Calculations on FeAu4 (R-3m) with EAM (force field) yield a GH of 35.27 GPa, a polycrystalline Young's modulus (Hill) of 98.75 GPa, a stiffness matrix element C11 of 238.1 GPa, a stiffness matrix element C12 of 148.1 GPa, a stiffness matrix element C13 of 124.8 GPa and a stiffness matrix element C33 of 216.4 GPa.
With SevenNet-l3i5 (machine-learned potential), we obtain for BaSnRu2O6 (P4/mmm) a GH of 48.05 GPa, a polycrystalline Young's modulus (Hill) of 131.6 GPa, a stiffness matrix element C11 of 230.4 GPa, a stiffness matrix element C12 of 156.6 GPa, a stiffness matrix element C13 of 137.0 GPa and a stiffness matrix element C33 of 201.3 GPa.
With DFT-PBE, we obtain for LiCuHBr (R3m) a GH of 9.41 GPa, a polycrystalline Young's modulus (Hill) of 25.38 GPa, a stiffness matrix element C11 of 45.00 GPa, a stiffness matrix element C12 of 20.43 GPa and a stiffness matrix element C13 of 17.63 GPa.
Calculations on InGaS2 (P-6m2) with PET-OMat-S+D3(BJ) (machine-learned potential) yield a GH of 23.33 GPa, a polycrystalline Young's modulus (Hill) of 57.41 GPa, a stiffness matrix element C11 of 96.06 GPa, a stiffness matrix element C12 of 32.47 GPa, a stiffness matrix element C13 of 9.25 GPa and a stiffness matrix element C33 of 50.20 GPa.
With PET-MAD-S 1.6 (machine-learned potential), we obtain for rutile TiO2 (P42/mnm) a GH of 118.0 GPa, a polycrystalline Young's modulus (Hill) of 299.5 GPa, a stiffness matrix element C11 of 278.9 GPa, a stiffness matrix element C12 of 174.0 GPa, a stiffness matrix element C13 of 151.1 GPa and a stiffness matrix element C33 of 477.8 GPa. When it is measured, the shear modulus is 113.1 GPa (rutile), the Young's modulus is 283 GPa (rutile, ceramic), the C11 is 269 GPa (rutile, 298 K), the C12 is 177.96 GPa (rutile, single crystal, 298 K), the C13 is 149.57 GPa (rutile, single crystal, 298 K) and the C33 is 484 GPa (single crystal, 300 K).
Calculations on MnFe2CoPd8 (Pmm2) with MACE-MPA-0 (machine-learned potential) yield a GH of 72.82 GPa and a polycrystalline Young's modulus (Hill) of 190.1 GPa.
Calculations on Ti2Pt2SiGe (P-4m2) with PET-OMAD-S (machine-learned potential) yield a GH of 64.05 GPa, a polycrystalline Young's modulus (Hill) of 170.0 GPa, a stiffness matrix element C11 of 262.4 GPa, a stiffness matrix element C12 of 94.80 GPa, a stiffness matrix element C13 of 134.7 GPa and a stiffness matrix element C33 of 222.1 GPa.
With SevenNet-l3i5 (machine-learned potential), we obtain for CdZnGa4O8 (F-43m) a GH of 57.25 GPa, a polycrystalline Young's modulus (Hill) of 153.8 GPa, a stiffness matrix element C11 of 207.4 GPa, a stiffness matrix element C12 of 141.6 GPa, a stiffness matrix element C44 of 82.92 GPa and a Poisson's ratio from the Hill-averaged bulk and shear moduli of 0.343.
With DFT-PBEsol, we obtain for S (sulfur) (P3_221) a GH of 6.79 GPa, a polycrystalline Young's modulus (Hill) of 17.05 GPa, a stiffness matrix element C11 of 6.88 GPa, a stiffness matrix element C12 of 2.54 GPa and a stiffness matrix element C13 of 6.95 GPa. In experiments on S (Fddd), the Young's modulus is 19.5 GPa. In experiments on S (amorphous, glassy), the shear modulus is 2.1 GPa (273 K).
With PBE+D3(BJ), we obtain for Cd2AsI (R3m) (cell parameters taken from Cd2AsBr) (remark: doubtful) a GH of 7.63 GPa, a polycrystalline Young's modulus (Hill) of 21.13 GPa, a stiffness matrix element C11 of 61.61 GPa, a stiffness matrix element C12 of 42.08 GPa, a stiffness matrix element C13 of 10.99 GPa and a stiffness matrix element C33 of 40.86 GPa.
Calculations on SbAlSe2Te (R3m) (cell parameters taken from SbScSe2Te) with PET-OMAD-S+D3(BJ) (machine-learned potential) yield a GH of 18.53 GPa, a polycrystalline Young's modulus (Hill) of 47.83 GPa, a stiffness matrix element C11 of 73.65 GPa, a stiffness matrix element C12 of 30.30 GPa, a stiffness matrix element C13 of 23.05 GPa and a stiffness matrix element C33 of 50.65 GPa.
Calculations on Ni9In3C (P4/mmm) with MACE-MPA-0 (machine-learned potential) yield a GH of 67.94 GPa, a polycrystalline Young's modulus (Hill) of 178.0 GPa, a stiffness matrix element C11 of 247.7 GPa, a stiffness matrix element C12 of 112.5 GPa, a stiffness matrix element C13 of 122.0 GPa and a stiffness matrix element C33 of 199.9 GPa.